Calculated properties

Within PET-MAD-S 1.6 (machine-learned potential), Al1 In4 N4 P1 (Imm2) is found to have a shear modulus (Hill average) of 54.26 GPa, a Young's modulus (Hill average) of 142.1 GPa, a highest zone-centre vibration of the computed cell of 664.0 cm⁻¹, an energy of mixing from In4AlP5 and In4AlN5 in the Imm2 structure of 98.43 meV/atom, a Poisson's ratio (Hill average) of 0.309 and a Vickers hardness (empirical estimate) of 8.194 GPa.

Within PBEsol, AgInTe2 (P-4m2) is found to have a shear modulus (Hill average) of 13.84 GPa, a Young's modulus (Hill average) of 37.65 GPa, an energy relative to the I-42d structure of 9.51 meV/atom, a Poisson's ratio (Hill average) of 0.360, a longitudinal speed of sound in a polycrystal of 3.244 km/s and a transverse speed of sound in a polycrystal of 1.518 km/s. As measured, AgInTe2 (diamond-like, I-42d) has a longitudinal speed of sound of 3.159 km/s (ceramic, ultrasonic resonance interference) and a transverse speed of sound of 1.516 km/s (ceramic, ultrasonic resonance interference).

Cd1 Se3 Te2 Zn4 (R3m) was studied in PET-MAD-S 1.6 (machine-learned potential), where its shear modulus (Hill average) equals 23.65 GPa, its Young's modulus (Hill average) equals 61.41 GPa, its elastic constant C11 equals 84.97 GPa, its elastic constant C12 equals 32.77 GPa, its elastic constant C13 equals 29.89 GPa and its elastic constant C33 equals 102.5 GPa.

Within rVV10, I4 O1 W1 (I4/m) is found to have a shear modulus (Hill average) of 16.17 GPa, a Young's modulus (Hill average) of 41.37 GPa and a Poisson's ratio (Hill average) of 0.279.